Calculated properties

Formula & Symmetry & System & experiment & Functional & Remark & Result \\
\hline
tetragonal niobium arsenide (NbAs) & I4$_1$md, tetragonal & - & volume = 17.39 Å³/atom (diffraction) & MACE-MPA-0 (machine-learned potential) & - & average volume per atom 17.5 Å³ per atom \\
triclinic CrOBrCl$_3$ & P1, triclinic & - & - & r2SCAN0 & doubtful: a missing or small moment may come from starting with too little spin, or none & calculated energy band gap 1.21 eV \\
tetragonal LiNiGa$_6$ & P4/mmm, tetragonal & - & - & MACE-MPA-0 (machine-learned potential) & - & lowest zone-center optical phonon frequency (negative if imaginary) -68.00 cm-1 \\
monoclinic Ta$_2$Ru$_3$ & C2/m, monoclinic & - & - & r2SCAN meta-GGA & - & density 14.35 g/cm3; nearest-neighbor distance averaged over all atoms 2.675 Å; unit-cell parameter a 8.888 Å; length of lattice vector b 3.833 Å; unit-cell edge length c 6.242 Å; conventional unit cell angle β 133.6 ° \\
rhombohedral IrTeBr & R3m, rhombohedral & - & - & r2SCAN+rVV10 & - & ΔE$_f$ -0.42 eV per atom \\
trigonal LiCrTe$_2$ & P-3m1, trigonal & collinear up-up-down state & - & HSE06 hybrid DFT & - & calculated energy band gap 0.44 eV \\
FeSi-type ruthenium monosilicide & P2$_1$3, cubic & (111) in-plane biaxial strain of -0.75% & unstrained RuSi (P213): band gap = 0.26 eV (electrical transport) & HSE06 hybrid DFT & - & calculated direct gap E$_g$,dir 0.873 eV \\
2H-strontium nickelate & - & -1.5% axial strain in the [1-100] direction & - & r2SCAN meta-GGA & - & ΔE vs. the undeformed cell 1.450 meV per atom; axial stress under uniaxial loading (tensile positive) -2.639 GPa \\